Computed values

r²SCAN run on NaCu2NbS4 (Pc), no spin finished: volume = 24 Å³/atom; vs measured: NaCu2NbS4 (Ama2): volume 23.76 Å³/atom (293 K, diffraction)